1. triclinic Sn2SiGeO8 (P1, no. 1): SevenNet-l3i5 (machine-learned potential) ΔEf -1.7 eV per atom
2. 2H-SiC(11-20) slab, 7.7 Å film, hydrogen-capped: LDA ionization potential (IP) 5.3 eV
3. orthorhombic In2AlP2Sb (Imm2, no. 44), neutral V_P defect (next to 2 Al and 2 In), 30-atom cell, from the pure elements: GGA-PBEsol formation energy E_f 2.9 eV
4. alpha-NaAlO2, neutral V_O defect, under +1.2% of biaxial strain in the (0001) plane (on the ordered crystal's own axes), 28-atom cell, from the pure elements: PBE+D3(BJ) (remark: doubtful: it includes the strain energy of another functional's geometry) formation energy E_f 6.9 eV
5. hexagonal MoSSe (P6_3mc, no. 186), two-dimensional structure, 3 layers: MACE-MPA-0+D3(BJ) (machine-learned potential) cleavage energy 0.6 J/m^2
6. orthorhombic Pb3S2Se(100) slab (Imm2, no. 44), 4.3 Å film: GGA-PBE surface energy γ 0.2 J/m^2
7. monazite-type SrCrO4: GGA-PBEsol a 6.689 angstrom, unit-cell parameter b 7.372 angstrom, lattice parameter c 8.550 angstrom, density 3.984 g/cm^3, mean nearest-neighbour (NN) spacing 1.797 angstrom, cell angle beta (conventional cell) 126.4 deg [lab value: a = 7.065, b = 7.376, c = 6.741 Å (monazite-type, P21/n setting, powder XRD, on the paper's own axes), density = 3.895 g/cm³ (monoclinic, 288 K)]
8. GaAlNAs (P3m1), neutral Al-on-Ga antisite (4-fold site), 32-atom cell: GGA-PBEsol density of states within about 0.4 eV of the Fermi energy 0.108 states/eV per atom
9. monoclinic Co6Pd(100) slab (C2/m, no. 12), 11.8 Å film: MEAM (force field) surface energy γ 2.3 J/m^2
10. monoclinic Ta2NbAl9 (C2/m, no. 12), neutral V_Ta defect, 24-atom cell: LDA density of states within about 0.4 eV of the Fermi energy 0.219 states/eV per atom
11. monoclinic CoPd2Ni5Si8 (Pm, no. 6): LDA (remark: doubtful: it includes the strain energy of another functional's geometry) ΔEf -0.6 eV per atom
12. monoclinic GaAl5As5P (Pm, no. 6): GGA-PBE harmonic average of the effective mass of holes over crystal directions 0.352 m0, alloy formation enthalpy from the Pmm2 parent compounds GaAl5As6 and GaAl5P6 1.804 meV per atom
13. orthorhombic GeS: HSE computed E_gap 1.7 eV [lab value: band gap = 1.6 eV]
14. β-AlNi(110) slab, 4.1 Å film: r²SCAN density of states within about 0.2 eV of the Fermi energy 0.689 states/eV per atom
15. monoclinic Ge2CSi7 (Cm, no. 8): GGA-PBEsol (remark: doubtful: it includes the strain energy of another functional's geometry) alloy formation enthalpy from the Imm2 parent compounds Ge3Si7 and C3Si7 86.72 meV per atom
16. Sb2Se2Te, I_Te defect in a sheet, under +1.5% of biaxial strain in its plane, 1 in 7: GGA-PBE a 4.209 angstrom, vertical distance between the top and bottom atoms 7.086 angstrom, mean distance between the dopant and its 3 nearest neighbours 3.270 angstrom, relative change in area per atom 0.000 %